* Cd2HgZn3Te6 (P3m1): vdW-DF-C09 hole effective mass mh* harmonically averaged over directions 0.164 m_e
* tetragonal Pt₃Nb₂ (I4/mmm): DFT (PBEsol) bulk modulus 256 GPa
* δ-Ni₂Al₃: AM05 theoretical energy band gap 0.0 eV
* trigonal HgCd₅Se₄Te₂ (P3m1): DFT-LDA (remark: doubtful: it includes the strain energy of another functional's geometry) ΔEf -0.4 eV/atom
* Ti2Te5S (Pm): r2SCAN+D3(BJ) average distance from S to the nearest atom 2.428 Å, average distance from Te to the nearest atom 2.716 Å
* tetragonal AgEuSeF (P4/nmm), +2% uniaxial strain along [110]: PET-OMat-S (machine-learned potential) atomic volume 20 Å³ per atom [expt.: unstrained AgEuSeF (P4/nmm): volume = 19.89 Å³/atom (293 K, diffraction)]
* tetragonal Ag₄Rb₃KSe₄ (I4mm): HSE06 hybrid DFT theoretical energy band gap 1.4 eV
* InGaB2N4 (I-42m), -0.8% biaxial strain in the (110) plane: DFT (PBEsol) atomic volume 9 Å³ per atom
* MgPb2I6 (C2/m), -1.5% uniaxial strain along [010]: PBEsol+D3(BJ) theoretical min. direct gap 2.569 eV
* Mg2Cd3Se2Te3 (Imm2), at 2 GPa: DFT (PBEsol) (remark: doubtful) total (electronic + ionic) dielectric constant 9
* Ta2AgF12 (P-1): rVV10 atomic volume 15 Å³ per atom [expt.: volume = 14.84 Å³/atom (diffraction)]
* rhombohedral Pb₅STe₄ (R3m): HSE06 hybrid DFT mass density 5.998 g/cm³, mean nearest-neighbor separation 2.968 Å, unit-cell parameter a 4.362 Å, c-axis lattice parameter 79.57 Å, avg. NN distance at the Pb site (4 neighbors) 3.162 Å
* Sr2Ag (Pnnm): HSE06 hybrid DFT atomic volume 45 Å³ per atom
* cubic CuAuSc₂ (Fm3̄m): SevenNet-l3i5 (machine-learned potential) atomic volume 19 Å³ per atom
* tetragonal PbSn₄Te₅ (I4): DFT-LDA (remark: without LO-TO splitting) highest optical phonon frequency at Γ 108 cm^-1
* tetragonal Al₅Cu₄Ir (P4/m): OFR2 DOS within ~0.2 eV of EF 0.244 states/eV per atom
* tetragonal LuSeF (P4/nmm): rev-vdW-DF2 ΔEf -2.8 eV/atom
* trigonal CoFe₂ (P3̄m1): optPBE-vdW atomic volume 12 Å³ per atom
* beta-InSe: HSE06+D3 atomic volume 30 Å³ per atom
* trigonal MoSrF₆ (P312), +1.6% biaxial strain in the (11-20) plane, other dimensions held: r2SCAN meta-GGA largest on-site spin moment 1.264 Bohr magnetons
* monoclinic V₂MgSe₄ (C2/m): PBEsol+DMFT largest long-lived d-shell local moment in the paramagnetic state 0.993 Bohr magnetons, maximum equal-time d-shell moment 2.059 Bohr magnetons, effective mass enhancement 2.204
* orthorhombic GeSi₅ (Imm2), at 4 GPa: HSE06 hybrid DFT theoretical min. direct gap 1.611 eV
* tetragonal SnZnTi₂ (I4/mmm): DFT (PBEsol) theoretical energy band gap 0.0 eV
* rhombohedral SnAuNi₃Ag (R3m): DFT (PBEsol) atomic volume 15 Å³ per atom
* tetragonal Zn₃NiAl₄ (P4/mmm): r2SCAN meta-GGA DOS within ~0.2 eV of EF 0.359 states/eV per atom
* rhombohedral GaPtCa₂O₆ (R3̄), at 16 GPa: MACE-MPA-0 (machine-learned potential) minimum optical phonon frequency ω_min at the Γ point (imaginary modes negative) -30.68 cm^-1
* trigonal GaCsPH (P3m1): r2SCAN meta-GGA atomic volume 23 Å³ per atom
* trigonal Al₃As₂Sb (P3m1): r2SCAN meta-GGA unit-cell parameter a 4.132 Å, c-axis lattice parameter 10.15 Å, mass density 3.903 g/cm³, mean nearest-neighbor separation 2.492 Å, min. Sb–1NN distance 2.596 Å, maximum distance from Sb to its first-shell neighbors 2.662 Å
* AgZn2GaTe4 (I-42m): SG4 hole effective mass mh* harmonically averaged over directions 0.176 m_e, G_Hill 20.02 GPa, Hill Young's modulus EH 52.95 GPa, elastic stiffness coefficient c11 67.43 GPa, elastic stiffness coefficient c12 41.31 GPa
* orthorhombic AlCuNi₂ (Pmmm): DFT-LDA (remark: doubtful: it includes the strain energy of another functional's geometry) ΔEf -0.4 eV/atom [expt.: AlCuNi2 (alloy, Pm-3m): formation enthalpy = -155.6 kJ/mol, or -0.4032 eV/atom (high-temperature direct reaction calorimetry)]
* HfZr2Ir6Pt3 (C2/m): HSE06 hybrid DFT theoretical energy band gap 0.0 eV
* tetragonal Zr₃Mg (I4/mmm), -1.5% biaxial strain in the (001) plane: DFT-LDA average band velocity magnitude at EF 2.679 10⁵ m/s